First-principles data

Compound  Symmetry  System  Functional  Remark  Result  experimental value
InN<sub>2</sub>Y  P-4m2  -  MACE-MPA-0+D3(BJ) (machine-learned potential)  -  isotropic shear modulus μ (Hill approximation) 27.74 GPa; VRH Young's modulus 76.37 GPa; elastic constant C<sub>11</sub> 167.5 GPa; elastic constant C<sub>12</sub> 58.69 GPa; elastic constant C<sub>13</sub> 88.54 GPa; elastic constant C<sub>33</sub> 121.8 GPa  -
rock-salt AlN  -  -  PET-MAD-S 1.6 (machine-learned potential)  -  E<sub>f</sub> -1.49 eV atom⁻¹  AlN (wurtzite, P63mc): formation enthalpy -318.4 kJ/mol (300 K)
ilmenite NaSbO3  R-3  -1.2% biaxial strain in the (0001) plane  revPBE  -  mean atomic volume 14.2 Å^3/atom  unstrained NaSbO3 (R-3): volume 12.92 Å³/atom (diffraction)
InAlO3  R3  -  MACE-MPA-0 (machine-learned potential)  -  E<sub>f</sub> -2.34 eV atom⁻¹  -
Ga6Se2Te7  C2/m  -  LDA  doubtful: it includes the strain energy of another functional's geometry  E<sub>f</sub> -0.24 eV atom⁻¹  -
skutterudite IrP<sub>3</sub>  -  -  PBEsol  -  bulk modulus B 186 GPa  -
FeAsO4  Cmcm  -  PBE  -  mean atomic volume 12.3 Å^3/atom  FeAsO4 (P21/c): volume 12.36 Å³/atom (diffraction)
Se<sub>2</sub>V  P-3m1  -  LDA  not the ground state  lowest zone-centre optic mode frequency (negative when imaginary) 150.7 1/cm  -
CSi  P6<sub>3</sub>/mmc  -  PBEsol  -  density 3.993 g/cm^3; average nearest-neighbor distance 2.028 Å; lattice parameter a 2.852 Å; c lattice constant 4.735 Å; min. NN distance for Si 2.028 Å  CSi (moissanite, hexagonal, Z = 6, P63mc): density 3.218 g/cm³
w-InN  -  -  rev-vdW-DF2  -  mean atomic volume 16.2 Å^3/atom  volume 15.39 Å³/atom (diffraction)
S<sub>6</sub>Sn<sub>2</sub>W  -  2D slab  PBE  -  vacuum work function 6.13 eV  -
LiTaY  P6<sub>3</sub>/mmc  -  PET-OMat-S (machine-learned potential)  -  isotropic shear modulus μ (Hill approximation) 19.81 GPa; VRH Young's modulus 53.70 GPa; elastic constant C<sub>11</sub> 79.77 GPa; elastic constant C<sub>12</sub> 44.52 GPa; elastic constant C<sub>13</sub> 45.67 GPa; elastic constant C<sub>33</sub> 143.9 GPa  -
CuSe  F-43m  -  r2SCAN  -  bulk modulus B 77 GPa  -
IrPt<sub>3</sub>Si<sub>4</sub>  Pm  +1.2% biaxial strain in the (010) plane  r2SCAN  -  N(E) within ~0.2 eV of E<sub>F</sub> 0.224 states/eV per atom; energy relative to the unstrained structure 3.841 meV/atom; average in-plane stress (tensile positive) 3.506 GPa  -
C<sub>5</sub>NbTa<sub>3</sub>Ti  R3m  +2.25% biaxial strain in the (10-10) plane  SevenNet-l3i5 (machine-learned potential)  -  mean atomic volume 11.4 Å^3/atom  -
CeO<sub>2</sub>  P4<sub>2</sub>/mnm  -  r2SCAN  -  energy difference ΔE with respect to the fluorite structure 167.4 meV/atom  -